In the lab, ZrO2 (Fm-3m) shows a volume of 10.99 Å³/atom (diffraction). With DFT-PBE, we obtain for fluorite zirconium(IV) oxide an average volume per atom of 11 Å³ per atom.

Calculations on Na2Mg2CO [R3m] with DFT-PBE yield an average volume per atom of 16 Å³ per atom.

When unstrained In2O3 (R-3c) is measured, the volume is 12.61 Å³/atom (diffraction). Calculations on Rh2O3(II)-type diindium trioxide (+0.5% biaxial strain in the (001) plane) with DFT-r2SCAN yield an average volume per atom of 12 Å³ per atom.

With RPBE, we obtain for Y2HfSiO7 [Cm] an average volume per atom of 15 Å³ per atom.